[LAK] MoMn [#166] (remark: not the ground state; doubtful: it includes the strain energy of another functional's geometry): formation energy = 0.67 eV per atom
[PET-OMat-S (machine-learned potential)] Ge2Bi2Te5 [#8]: formation energy = -0.11 eV per atom; vs experiment: Ge2Bi2Te5 (P-3m1): formation enthalpy = -210 kJ/mol, or -0.2418 eV/atom (powder, 298 K, EMF of concentration cells)